DFT results

yttrium oxide chloride (YOCl), ultrathin sheet by DFT (PBE) -> theoretical VBM–CBM gap 5.04 eV
ordered In$_{0.5}$Ga$_{0.5}$P (P3m1) by HSE06@PBE -> theoretical VBM–CBM gap 1.30 eV [expt.: In0.5Ga0.5P (alloy, F-43m): band gap = 1.9 eV (295 K)]
CsRbSCl6 (P42/mmc) by HSE06@PBE -> theoretical VBM–CBM gap 3.01 eV
Ge$_{5}$Sn (I$\bar{4}$m2), -0.75% uniaxial strain parallel to [001] by DFT (PBE) -> theoretical VBM–CBM gap 0.00 eV